In the lab, unstrained FeAl (Pm-3m) shows an ordered moment of 0 μB (for Fe).
Task: estimate the hybrid DFT (HSE06) result for FeAl (Pm-3m) (-2% uniaxial strain along [110]) (remark: doubtful: the cells may be in different spin or electronic states, so their differences needn't come from the stated change).
Answer: DOS within ~0.2 eV of E_F 0.167 states/eV per atom, spin polarisation in the vicinity of the Fermi level -9.33 % and largest local magnetic moment (spin contribution) 1.048 μ_B

Task: estimate the hybrid DFT (HSE06) result for BiTeSe3 (P21/m, monoclinic) (pressurized to 2 GPa).
Answer: DOS within ~0.2 eV of E_F 0.235 states/eV per atom

Task: estimate the OFR2 result for InSe (indium monoselenide) (I4/mmm, tetragonal) (biaxially strained by +1% in the (001) plane).
Answer: DOS within ~0.2 eV of E_F 0.087 states/eV per atom, energy relative to the unstrained structure 1.522 meV per atom and mean biaxial stress (tension positive) 1.169 GPa

Task: estimate the HSEsol result for Sr2AuSn (Amm2, orthorhombic).
Answer: DOS within ~0.2 eV of E_F 0.534 states/eV per atom, average Fermi velocity 4.164 10⁵ m/s, G_H 17.86 GPa, Hill-averaged Young's modulus 46.12 GPa, ν_VRH 0.291 and speed of sound (longitudinal, polycrystalline) 3.095 km/s

Q: What does hybrid DFT (HSE06) give for ordered Hf0.5Zr0.5Fe2 (F-43m, cubic) ([001] axis strained by +2%, remaining dimensions unchanged)?
A: The DOS within ~0.2 eV of E_F is 0.358 states/eV per atom, the spin polarisation in the vicinity of the Fermi level is 27.31 % and the largest local magnetic moment (spin contribution) is 2.796 μ_B.

Q: What does DFT (PBEsol) give for Ti6IrNi (Pm-3, cubic)?
A: The DOS within ~0.2 eV of E_F is 1.318 states/eV per atom.

Q: What does revTPSS give for ScAl2 (P6/mmm, hexagonal)?
A: The DOS within ~0.2 eV of E_F is 0.383 states/eV per atom and the average Fermi velocity is 5.486 10⁵ m/s.

Q: What does BEEF-vdW give for CaMg6La (P-6m2, hexagonal)?
A: The DOS within ~0.2 eV of E_F is 0.884 states/eV per atom, the elastic constant C11 is 30.28 GPa, the elastic constant C12 is 45.24 GPa, the elastic constant C13 is 17.91 GPa, the elastic constant C33 is 67.82 GPa and the elastic constant C44 is 12.40 GPa.

Q: What does hybrid DFT (HSE06) give for Pt5CuAl4 (P4/mmm, tetragonal) (at the lattice parameters of Ni5CuAl4)?
A: The DOS within ~0.2 eV of E_F is 0.256 states/eV per atom.

Task: estimate the v2-sregTM result for HfPd (P4/nmm) (+3% biaxial strain in the (110) plane, other dimensions held).
Answer: DOS within ~0.2 eV of E_F 0.925 states/eV per atom and average Fermi velocity 2.288 10⁵ m/s

Q: What does mBEEF give for SnHg2STe2 (P-3m1)?
A: The DOS within ~0.2 eV of E_F is 0.294 states/eV per atom.

Task: estimate the DFT (r2SCAN) result for Ag2Al3 (I4/mmm, tetragonal) (at the lattice parameters of Ru2Al3).
Answer: DOS within ~0.2 eV of E_F 0.378 states/eV per atom

Q: What does r2SCAN+rVV10 give for Ag2MoBr6 (R-3, rhombohedral)?
A: The DOS within ~0.2 eV of E_F is 0.555 states/eV per atom, the spin polarisation in the vicinity of the Fermi level is 96.26 % and the largest local magnetic moment (spin contribution) is 2.076 μ_B.

Q: What does rSCAN give for alpha-Ti (P63/mmc) (remark: doubtful: the average over energy may be far from the value at the Fermi level itself, and can even change the other way)?
A: The DOS within ~0.2 eV of E_F is 0.956 states/eV per atom.

Q: What does MS0 give for Ti3Nb2C4 (C2/m)?
A: The DOS within ~0.2 eV of E_F is 0.332 states/eV per atom.

Q: What does MVS give for Ta3NbW2Ag2 (Pmm2, orthorhombic) (pressurized to 3 GPa)?
A: The DOS within ~0.2 eV of E_F is 0.785 states/eV per atom.